Computed values

Formula  Space group  System  Method  Remark  Result  measured
Li2ThCl6  P312  -  LDA  -  1/α at 30.4 nm (TDDFT) 103.8 nm; 1/α at 58.4 nm (TDDFT) 11.1 nm; TDDFT reflectance at 30.4 nm 0.42 %; TDDFT reflectance at 58.4 nm 6.5 %; α⁻¹(30.4 nm)/α⁻¹(58.4 nm) 9.4  -
tetragonal CdBeGeSe$_{4}$  No. 82  temperature: 300, carriers: holes, doping: 19  strained cells' stresses (r2SCAN+rVV10)  -  AMSET input longitudinal modulus 72 GPa  -
In2Sb2Te3Se2  R-3m  -  r2SCAN+rVV10  -  crystal density 5.93 g/cc; E$_{compound}$ − E$_{competing}$ phases 28 meV/atom; cohesion energy 2.99 eV atom⁻¹  -
BaPbO2  C2/m  -  r2SCAN+rVV10  -  total magnetic moment per atom 0.0 Bohr magnetons per atom  -
monoclinic tetraphosphorus nonaoxide  No. 6  gap: G0W0  G0W0 from r2SCAN  -  computed minimum direct G0W0 band gap without excitonic effects 6.90 eV  -
orthorhombic BaAg$_{4}$As$_{2}$  No. 65  no spin  r2SCAN  -  crystal density 7.84 g/cc; cohesion energy 3.15 eV atom⁻¹; total DOS at the Fermi energy 0.286 per eV per atom  -
LiNiSb2  P-3m1  -  r2SCAN  -  r2SCAN resistivity of a square wire of width 8 nm at 300 K 26.9 μΩ·cm  -
cubic MgFeAlH$_{6}$  No. 216  -  r2SCAN  -  V/N 7 Å³/atom  -
rhombohedral SmPaN2  R-3m  -  r2SCAN  4f moments left out  total magnetic moment per atom 0.0 Bohr magnetons per atom  -
Ta2CrRu  Fm-3m  -  r2SCAN  -  V/N 15 Å³/atom  -
orthorhombic AgI$_{3}$  No. 71  -  HSE06  -  computed direct band gap 0.34 eV  -
rhombohedral CsKNb$_{2}$O$_{6}$  No. 160  -  r2SCAN  -  V/N 14 Å³/atom  -
rhombohedral lanthanum gallate  -  -  HSE06  -  V/N 12 Å³/atom  volume = 11.91 Å³/atom (diffraction)
rhombohedral lithium hexafluorobismuthate  No. 148  -  r2SCAN  -  ion-clamped dielectric constant 2.33; lowest Γ-point optical vibrational wavenumber 113 cm^-1; frequency of the highest optical mode at the Γ point (LO–TO splitting included) 598 cm^-1  -
Ni2HfTe2  P-3m1  -  r2SCAN+rVV10  -  enthalpy of formation -0.5 eV atom⁻¹  -
rhombohedral Mg$_{2}$ScSbO$_{6}$  No. 146  -  r2SCAN  -  enthalpy of formation -2.7 eV atom⁻¹  -
CsLiMoO4  Cm  -  r2SCAN+rVV10  -  V/N 20 Å³/atom  -
trigonal Ba$_{3}$Sc$_{2}$WO$_{9}$  No. 164  -  r2SCAN  -  electron effective mass m* 1.08 m_0  -
ThAl2  P6/mmm  -  r2SCAN+rVV10  -  computed bandgap energy 0.0 eV  -
orthorhombic Zr$_{3}$V$_{3}$Ga$_{8}$  No. 71  -  r2SCAN  the magnetic order is undecided  largest site-resolved magnetic moment 1.32 μB; μ$_{0M}$ 0.00 T; unsigned degree of spin polarisation at E$_{F}$ 0.0 %  -
rhombohedral cadmium sulfide  No. 166  -  HSE06+D3  -  computed direct band gap 1.85 eV; crystal density 5.04 g/cc  CdS (P63mc): band gap = 2.4 eV (bulk), density = 4.8 g/cm³ (Ag-activated scintillator)
rhombohedral RbScO$_{2}$  No. 166  -  r2SCAN, of the electrons alone, at long wavelengths  -  index of refraction 1.935; optical birefringence 0.128  -
perovskite ErRhO$_{3}$  -  temperature: 300  Boltzmann equation in PBEsol  -  average lattice thermal conductivity at 300 K from the Boltzmann transport equation (PBEsol) 2.62 W m-1 K-1; lattice thermal conductivity along the least conductive direction at 300 K (BTE, PBEsol) 2.14 W m-1 K-1; ratio of highest to lowest directional lattice thermal conductivity at 300 K from the Boltzmann transport equation with PBEsol 1.37; phonon ⟨Γ/ω⟩ at 300 K (PBEsol, BTE) 4.9 %; interband tunnelling share of κ$_{lat}$ at 300 K (Boltzmann equation, PBEsol functional) 18 %  -
In3AsSe2I2  Imm2  -  r2SCAN+rVV10  -  DOS effective mass of electrons m$_{de}$ 0.19 m_0; electron effective mass in the lightest direction 0.17 m_0; maximum directional electron effective mass 0.23 m_0; energy separation to the next conduction band at the CBM 1.41 eV; density of states effective mass of holes m$_{dh}$ 2.01 m_0; minimum eigenvalue of the hole effective-mass tensor 0.39 m_0  -